crystal; space group; case; theory; remark; result; experimental value
trigonal TaMoS₃Se; P3m1; substitutional As on the S site (AsS) (site 2 of 3), x_As = 8.33%; r2SCAN+D3(BJ); -; "lattice parameter along the a axis 3.301 angstrom; c-axis length 12.29 angstrom; average of the 3 shortest interatomic distances from the doping site 2.518 angstrom; relative change in mean atomic volume 0.308 %"; -
monoclinic SnPtSe₄; P2/m; -; WC; doubtful; electronic DOS in a window of about ±0.2 eV centered on the Fermi energy 0.093 states/eV per atom; -
Ge3CSi12; R3; -; GFN1-xTB (tight binding); -; "electronic DOS in a window of about ±0.4 eV centered on the Fermi energy 0.242 states/eV per atom; enthalpy of mixing ΔH_mix from the R3̄ end members GeSi₃ and CSi₃ 41.64 meV atom⁻¹"; -
galena (PbS); Fm3̄m; substitutional Te on the S site (TeS), 1 out of 16; SevenNet-0 (machine-learned potential); -; substitution energy 0.53 eV; -
trigonal Ga₃AlAs₄; P3m1; (112̄0) facet, 8.1 Å thin film; GGA-PBE; -; electron affinity χ 3.85 eV; -
rhombohedral TaSTe; R3m; two-dimensional crystal, 1L; PBE+D3(BJ); -; electronic DOS in a window of about ±0.2 eV centered on the Fermi energy 0.777 states/eV per atom; -
SnPtS₄; -; two-dimensional crystal; RPBE; -; electron affinity χ 4.70 eV; -
tetragonal Na₅NiSO₂; P4/mmm; neutral N interstitial (Nᵢ), 36-site supercell; vdW-DF-C09; -; "net spin magnetic moment per cell 6.087 Bohr magnetons; maximum local spin moment 1.054 Bohr magnetons"; -
TaWMo₂Se₈; -; two-dimensional crystal; rVV10; -; vacuum work function 5.49 eV; -
δ-TiH₂; Fm3̄m; (111) facet, 7.7 Å thin film; GGA-PBEsol; -; vacuum work function 4.25 eV; -
trigonal ZrNb₅CN₅; P3m1; substitutional O on the N site (ON) (site 5 of 5), x_O = 20%; GGA-PBEsol; -; "lattice parameter along the a axis 2.994 angstrom; c-axis length 16.67 angstrom; average of the 6 shortest interatomic distances from the doping site 2.299 angstrom; relative change in mean atomic volume 0.507 %"; -
hexagonal SiGe; P6₃mc; (101̄0) facet, film thickness: 10.2 Å, termination: H; HSE06@PBE; -; calculated E_g 1.38 eV; Si0.5Ge0.5 (alloy, amorphous): optical gap 1.43 eV (film, hydrogenated a-Si,Ge:H, about 50 at.% Ge, magnetron sputtered, Tauc plot)
Nb2CN; Pnnm; -; SevenNet-0 (machine-learned potential); -; enthalpy of mixing ΔH_mix from the P63/mmc end members NbN and NbC -14.30 meV atom⁻¹; -
monoclinic Ru₂Ni₃PtAl₆; Cm; -; PET-OMat-S (machine-learned potential); -; ΔH_f -0.74 eV/atom; -
wurtzite ZnS; P63mc; (11-20) surface, 3.8 Å film; GGA-PBE; -; ionization potential (IP) 6.33 eV; ZnS (phase not stated): ionisation energy 7.6 eV
orthorhombic VPdNi; Imm2; (110) facet, 8.6 Å thin film; GGA-PBE; -; electronic DOS in a window of about ±0.2 eV centered on the Fermi energy 1.262 states/eV per atom; -
Zr₂CS MAX phase; -; -; GGA-PBEsol; -; electronic DOS in a window of about ±0.4 eV centered on the Fermi energy 0.226 states/eV per atom; -
TaSe₂; -; substitutional Cl on the Se site (ClSe) in a sheet, x_Cl = 4.17%; GGA-PBE; -; electronic DOS in a window of about ±0.4 eV centered on the Fermi energy 0.566 states/eV per atom; -
1T-HfSe₂; P3̄m1; -; HSE06@PBE; -; calculated direct band gap 2.252 eV; smallest direct gap 2.02 eV (1T, reflectivity)
trigonal TaMoN₂; P3̄m1; substitutional C on the N site (CN), x_C = 5.56%; r²SCAN; -; electronic DOS in a window of about ±0.4 eV centered on the Fermi energy 0.360 states/eV per atom; -
rhombohedral Sn₂S₃Se; R3̄m; -; MACE-MPA-0+D3(BJ) (machine-learned potential); -; average volume per atom 23.5 Å³ per atom; -
cubic La₄Bi₃; I4̄3d; substitutional Mg on the Bi site (MgBi), x_Mg = 16.7%; GGA-PBE; -; electronic DOS in a window of about ±0.4 eV centered on the Fermi energy 1.103 states/eV per atom; -
InGaS3; R3c; -; SCAN; doubtful: it includes the strain energy of another functional's geometry; ΔH_f -0.63 eV/atom; -
alpha-Li₂O; -; (110) facet, 4.9 Å thin film; rigid-ion Morse (force field); -; specific surface energy 0.94 J/m^2; -